Within r²SCAN, the Cu3Ti-type Cu₃Sn (1 0 0) surface (slab thickness = 4.3 Å) is found to have a work function Φ of 4.66 eV. Within PBEsol, the Ge₂PtZr (1 0 0) surface in #31 (slab thickness = 4.1 Å) is found to have a work function Φ of 4.54 eV. Within r²SCAN, the GeMoSi (1 0 0) surface in #107 (slab thickness = 11.5 Å) is found to have a work function Φ of 4.75 eV. The (11-20) surface of Al2AsBi in R3m (6.3 Å film) was studied in LDA, where its work function Φ equals 4.97 eV. A 2D slab of graphite (C) in #194 (2L) was studied in r2SCAN+rVV10 (remark: doubtful), where its work function Φ equals 4.32 eV. Experimentally, C (graphene, P63/mmc) has a work function of 4.34 eV (monolayer, film). the α-Fe (0 0 1) surface (slab thickness = 7.2 Å) was studied in PBEsol, where its work function Φ equals 4.01 eV. Measurements on the (001) surface of Fe (Im-3m) find a work function of 4.67 eV ((001) face). The (10-10) surface of TiNbRu4Al2 in R-3m (6.2 Å film) was studied in r²SCAN, where its work function Φ equals 4.20 eV. the rocksalt LaSb (0 0 1) surface (slab thickness = 9.7 Å) was studied in PBE (remark: doubtful), where its work function Φ equals 3.71 eV. the BiInNi₂ (1 0 0) surface in #31 (slab thickness = 6.0 Å) was studied in PW91, where its work function Φ equals 4.21 eV. Within PBE, the (100) surface of HfWO4 in Pmn21 (9.1 Å film) is found to have a work function Φ of 2.86 eV. Within RPBE, the Ge₂NbTi (0 1 0) surface in #65 (slab thickness = 9.4 Å) is found to have a work function Φ of 3.36 eV. The (11-20) surface of LaY in P-6m2 (10.9 Å film) was studied in PBEsol, where its work function Φ equals 2.91 eV.